First-principles data

* orthorhombic HgO: r²SCAN+D3(BJ) atomic volume 16.2 Å³ per atom [observed: volume 16.07 Å³/atom (diffraction)]
* Pt (Fm-3m): DFT (PBEsol) a-axis length 3.918 Å, mass per unit volume 21.55 g cm⁻³, mean nearest-neighbor separation 2.770 Å, minimum distance from Pt to any other atom 2.770 Å [observed: a = 3.93 Å, density 21.5 g/cm³ (native platinum)]
* C5HfTi3W (R3m): AM05 N(E) within ~0.2 eV of EF 0.255 states/eV per atom
* Ga2SeS (R3m), +2% biaxial strain in the (0001) plane, other dimensions held: r²SCAN+D3(BJ) (remark: without LO-TO splitting) highest Γ-point phonon frequency 329 1/cm [observed: unstrained GaSe0.5S0.5 (alloy, layered hexagonal, P63/mmc): highest zone-centre phonon 340 cm⁻¹ (Raman spectroscopy)]
* CdGeO5Sc2 (P3m1): DFT-LDA calculated band gap Eg 1.44 eV
* AlGeMo (I4mm): MS-B86bl N(E) within ~0.2 eV of EF 0.639 states/eV per atom, ⟨vF⟩ 2.966 10⁵ m/s
* C2TaTi3Tl2 (P3m1): HSE06 hybrid DFT N(E) within ~0.2 eV of EF 0.260 states/eV per atom, VRH shear modulus G 106.0 GPa, isotropic Young's modulus in the Voigt–Reuss–Hill (VRH) scheme 259.4 GPa, elastic modulus C11 323.5 GPa, elastic modulus C12 79.12 GPa, elastic modulus C13 83.17 GPa
* Co5Fe2Ni5 (C2/m), -1% biaxial strain in the (010) plane: DFT (PBEsol) longest Ni bond length in the first coordination shell 2.482 Å, relative change in the (010) interplanar spacing 1.160 %